First-principles data

Within CAM-B3LYP, cubic boron arsenide (F-43m) (r2SCAN-optimized structure) is found to have a theoretical least direct gap of 6.82 eV. Experimentally, BAs (F-43m) has a smallest direct gap of 4.12 eV (298 K, ellipsometry). Within HSE06 hybrid DFT, AgInTe2 (I-42d) is found to have a formation energy of -0.42 eV/atom. When it is measured, the formation enthalpy is -115.1 kJ/mol (powder, 298 K, solid-state EMF at 420-489 K). Within B3LYP, orthorhombic osmium diboride (Pmmn) is found to have a formation energy of -0.21 eV/atom. Heusler Co₂FeGe was studied in r2SCAN meta-GGA, where its lattice constant a equals 5.703 Å. Measurements on it find a = 5.743 Å (powder X-ray diffraction). UAl3 (Pm-3m) was studied in PBE+D3, where its formation energy equals -0.08 eV/atom. As measured, it has a formation enthalpy of -108.4 kJ/mol (298 K, adiabatic calorimetry). Within r2SCAN+D3, rhombohedral antimony telluride is found to have a formation energy of -0.13 eV/atom. Measurements on it find a formation enthalpy of -13.9 kcal/mol (298 K, EMF). Cs2Hg3S4 (Ibam) was studied in RPBE, where its theoretical band gap equals 1.81 eV. When it is measured, the band gap is 2.81 eV (direct). Within HSE06 hybrid DFT, rock-salt SrSe (Fm-3m) is found to have a bulk modulus of 43 GPa. Experiment gives it a bulk modulus of 45.2 GPa (powder). Within r2SCAN0, C15 TaV2 (Fd-3m) is found to have a lattice constant a of 7.166 Å. When it is measured, a = 7.16 Å (MgCu2 type, neutron diffraction). Within HSE06 hybrid DFT, gillespite I (BaFeO₁₀Si₄) is found to have a spin moment of Fe of 3.46 μB. Within B3LYP, BaO₁₁V₆ (P6₃/mmc) is found to have a lattice constant a of 5.874 Å and a lattice constant c of 13.452 Å. Within HSE06+D3, α-lanthanum sulfide is found to have a theoretical band gap of 1.61 eV. Experiment gives La2S3 (phase not stated) a band gap of 2.8 eV. Within r2SCAN meta-GGA, spinel-type potassium tetracyanozincate is found to have a bulk modulus of 18 GPa. tetraindium triselenide (Pnnm) was studied in r2SCAN+D3, where its formation energy equals -0.56 eV/atom. cubic cesium silver bismuth bromide (geometry optimized at the r²SCAN+rVV10 level) was studied in G0W0 from r2SCAN, where its theoretical least direct gap equals 3.81 eV. When Cs2AgBiBr6 (Fm-3m) is measured, the smallest direct gap is 2.5 eV (film, optical absorption). zincblende gallium antimonide (F-43m) was studied in optB86b-vdW, where its TO phonon at Γ equals 214 cm⁻¹. Measurements on it find a zone-centre TO phonon of 231 cm⁻¹ (zincblende, single crystal, 300 K, Raman scattering). Ag₂GeS₃ (Cmc2₁) was studied in r2SCANh, where its volume equals 22.4 Å³/atom. Measurements on it find a volume of 22.06 Å³/atom (diffraction). AsK₃S₁₁Ta₂ (Cc) was studied in RPBE (remark: it relaxed far from the starting structure), where its formation energy equals -0.80 eV/atom. inverse spinel cobalt gallate (Imma) was studied in r2SCAN+rVV10 (remark: in its own antiferromagnetic order), where its net magnetic moment equals 0.00 μB/atom. K₄Nb₂S₁₁ (Pca2₁) was studied in vdW-DF-cx, where its lattice constant a equals 13.105 Å, its lattice constant b equals 7.429 Å and its lattice constant c equals 17.814 Å. When K4Nb2S11 (Pca21) is measured, a = 13.107, b = 7.471, c = 17.966 Å (293 K, diffraction, on the paper's own axes). chalcopyrite cadmium germanium arsenide (I-42d) was studied in HSE06 hybrid DFT, where its formation energy equals -0.14 eV/atom. When CdGeAs2 (I-42d) is measured, the formation enthalpy is -64.8 kJ/mol. Within r2SCAN+rVV10, ZrGeTe4 (Cmc21) is found to have a volume of 29.9 Å³/atom. As measured, it has a volume of 29.04 Å³/atom (150 K, diffraction). Within rev-vdW-DF2, A15 vanadium-gallium is found to have a net magnetic moment of 0.00 μB/atom. Within revTPSS, Cs₂Hg₆S₇ (P4₂nm) is found to have a lattice constant a of 14.136 Å and a lattice constant c of 4.219 Å. Measurements on it find a = 13.958, c = 4.159 Å (tetragonal). spinel nickel chromite (Fd-3m) was studied in HSEsol (remark: in the listed cell's axes, as a mean over any domains of the calculated Imma structure), where its elastic constant C11 equals 273 GPa, its elastic constant C12 equals 182 GPa, its elastic constant C13 equals 182 GPa, its elastic constant C33 equals 273 GPa, its elastic constant C44 equals 90.6 GPa and its elastic constant C66 equals 90.6 GPa. When it is measured, the C11 is 252 GPa (spinel), the C12 is 140 GPa (spinel) and the C44 is 83.5 GPa (spinel). terbium tetraboride (P4/mbm) was studied in MS2, where its isotropic shear modulus equals 154 GPa, its isotropic Young's modulus equals 365 GPa, its isotropic Poisson's ratio equals 0.181, its elastic constant C11 equals 480 GPa, its elastic constant C12 equals 81.2 GPa and its elastic constant C13 equals 34.4 GPa. cubic germanium telluride was studied in PBE+D3, where its volume equals 26.0 Å³/atom. Measurements on it find a volume of 26.81 Å³/atom (diffraction). Within r2SCAN0, Mn2SiO4 (Pnma) is found to have a bulk modulus of 136 GPa. Experimentally, it has a bulk modulus of 128.8 GPa (ultrasonic resonance). Within optB86b-vdW, CsHgSe₃Y (Cmcm) is found to have a theoretical band gap of 1.34 eV. In the lab, CsHgSe3Y (Cmcm) shows a band gap of 2.54 eV (single crystal, (001) face, single-crystal optical absorption). Fe2P (P-62m) was studied in BEEF-vdW, where its formation energy equals -0.40 eV/atom. In the lab, Fe2P (P-62m) shows a formation enthalpy of -161 kJ/mol (298 K). Within LAK, under hydrostatic pressure, chalcopyrite ZnGeP2 (I-42d) is found to have a bulk modulus of 78 GPa. Measurements on it find a bulk modulus of 79 GPa (energy-dispersive x-ray diffraction in a diamond anvil cell). Within AM05, cubic cobalt(II) oxide (Fm-3m) (remark: the mean of the levels into which its lower symmetry splits it) is found to have a TO phonon at Γ of 355 cm⁻¹. In experiments on CoO (Fm-3m), the zone-centre TO phonon is 349 cm⁻¹ (infrared).